Task: estimate the PBEsol+DMFT result for orthorhombic NaLi2Lu3Rh3Sb3 (Imm2, no. 44).
Answer: largest persistent d-electron local moment in the paramagnet 0.000 μ_B and instantaneous d-shell moment (maximum over sites) 1.132 μ_B

Task: estimate the DFT (r2SCAN) result for tetragonal YNi2Zn4 (1 0 1) (I4/mmm, no. 139) (11.7 Å slab).
Answer: computed band gap E_g 0.00 eV

Q: What does DFT (r2SCAN) give for tetragonal Ti3FeIr2 (1 0 1) (P4/mmm, no. 123) (14.0 Å slab)?
A: The electronic density of states near the Fermi level (within about 0.2 eV) is 0.668 states/eV per atom.

Task: estimate the DFT-PBEsol result for an I-for-Se substitution (I_Se) in monoclinic Sc4BiTe2Se (P2/m, no. 10) (1-in-4 replacement).
Answer: electronic density of states near the Fermi level (within about 0.4 eV) 0.598 states/eV per atom

Task: estimate the DFT-PBEsol result for a Li-for-Ag substitution (Li_Ag) (site 6 of 6) in trigonal Ag2Cu (P3m1, no. 156) (1-in-24 replacement).
Answer: electronic density of states near the Fermi level (within about 0.4 eV) 0.274 states/eV per atom

Task: estimate the DFT (r2SCAN) result for NbW2AlN4 (P3m1).
Answer: formation enthalpy -0.63 eV per atom

Task: estimate the PET-OMat-S (machine-learned potential) result for tetragonal VWPd (P4/nmm, no. 129).
Answer: G_VRH 21.67 GPa, Young's modulus E in the Hill approximation 62.63 GPa, single-crystal elastic constant C11 229.6 GPa, single-crystal elastic constant C12 152.8 GPa, single-crystal elastic constant C13 198.4 GPa and single-crystal elastic constant C33 212.0 GPa

Q: What does hybrid DFT (HSE06) give for monoclinic Pb2SO4F2 (C2/c, no. 15)?
A: The average volume per atom is 14.8 A^3/atom.
Measurements on Pb2SO4F2 (C2/c) find a volume of 14.53 Å³/atom (diffraction).

Q: What does BEEF-vdW give for orthorhombic La2Ir2Cu (Immm, no. 71)?
A: The electronic density of states near the Fermi level (within about 0.2 eV) is 0.611 states/eV per atom.

Q: What does DFT-PBEsol give for a Mn-for-Bi substitution (Mn_Bi) in hexagonal Bi2Ge3O9 (P63/m, no. 176) (1-in-4 replacement)?
A: The net μ_spin per cell is 4 μ_B and the highest spin magnetic moment among all atomic sites is 3.149 μ_B.

Q: What does MACE-MPA-0 (machine-learned potential) give for UMn4P2 (P42/mnm)?
A: The lowest zone-center optical phonon frequency (negative if imaginary) is 65.19 cm⁻¹.

Task: estimate the hybrid DFT (HSE06) result for Ti2GaC MAX phase (P63/mmc).
Answer: electronic density of states near the Fermi level (within about 0.4 eV) 0.262 states/eV per atom

Task: estimate the HISS result for tetragonal Zr4TaC4 (1 0 0) (I4/m, no. 87) (3.6 Å slab).
Answer: electronic density of states near the Fermi level (within about 0.2 eV) 0.496 states/eV per atom

Q: What does vdW-DF3-opt1 give for a neutral missing Pd atom (v_Pd) in cubic Li2PdSb (F-43m, no. 216) (32-atom supercell)?
A: The electronic density of states near the Fermi level (within about 0.4 eV) is 0.332 states/eV per atom.

Task: estimate the HSE12s result for the (11-20) surface of Nb4AlC2As (P-6m2) (4.8 Å film) (remark: doubtful: it includes the strain energy of another functional's geometry).
Answer: specific surface energy 2.53 J m⁻²

Task: estimate the vdW-DF-cx result for a neutral Hf antisite on the Sc site (Hf_Sc) (next to 12 Al and 4 Sc) in monoclinic Sc3HfAl8 (Cm, no. 8) (36-atom supercell).
Answer: electronic density of states near the Fermi level (within about 0.4 eV) 0.466 states/eV per atom